DFT results

With GGA-PBE, we obtain for Ni Σ5(100) twist with two S a grain boundary energy (GBE) of -0.545 J/m^2, a ΔE_seg of -1.57 eV per solute, a Rice–Wang embrittling potency of 1.71 eV per solute and an E_seg of the least bound solute of -1.57 eV.
Calculations on GaN: GaN with 2 C and 1 Si added, and 1 Ga and 1 N removed, in charge state +2, structure 6293ea with our DFT code (PBEsol) yield an energy change from the start of -0.64 eV.
Calculations on ZrTeO4 (P21/c) with r²SCAN+rVV10 yield a mass density of 6.00 g/cm3, an energy relative to competing phases of 41 meV/atom and a cohesive energy of 5.74 eV/atom.
With r²SCAN, we obtain for interstitial H in GdNi2 (Fd-3m) a binding energy of a single interstitial H atom of 0.15 eV, a lattice volume expansion due to a single hydrogen interstitial of 4.7 Å^3 and a change in total magnetic moment of the cell on adding one H atom of 0.32 Bohr magnetons.
Calculations on gamma-CuBr (F-43m) with r²SCAN yield a cell volume per atom of 22.6 Å^3/atom. When it is measured, the volume is 23.03 Å³/atom (diffraction).
Calculations on Li-doped ZnO (10^18 cm⁻³) grown at 700 °C with an anion share of 0.8 with VASP (PBEsol) yield an EA − EV of 0.234 eV.
With r²SCAN+rVV10, we obtain for Tl2TiO3 (Cmcm) a magnetic moment per atom of 0.00 μB per atom.
With r²SCAN, we obtain for BaMo2As2 (P4/mbm) a magnetic moment per atom of 0.00 μB per atom.
With r²SCAN+rVV10, we obtain for the (110) face of ScMgAu2 (Fm-3m) an electron work function of 3.90 eV.
Calculations on the (301) face of Hf3P2 (Pnma) with r²SCAN yield a surface formation energy of 1.90 J/m^2.
With LDA, we obtain for C15 LaRu2 a ΔHf of -0.06 eV/atom.
With r²SCAN+rVV10, we obtain for B2S2O9 (C2) a magnetic moment per atom of 0.00 μB per atom.
With VASP (PBEsol with hybrid band edges), we obtain for Na-doped SnO (10^19.7 cm⁻³) grown at 440 °C with an anion share of 1 (remark: in holes, at the solubility limit) a base-10 logarithm of the doping limit per cm³ of 18.35.
Calculations on RaBaO2 (R-3m) with r²SCAN yield a mass density of 7.33 g/cm3, an energy relative to competing phases of 5 meV/atom and a cohesive energy of 4.93 eV/atom.
Calculations on TiTcAl2 (P4/mmm) with GGA-PBEsol yield a cell volume per atom of 14.7 Å^3/atom.
With r²SCAN, we obtain for rocksalt NaCl a ΔHf of -2.10 eV/atom. Measurements on it find a formation enthalpy of -411.2 kJ/mol (298 K, Kubaschewski thermochemical tables).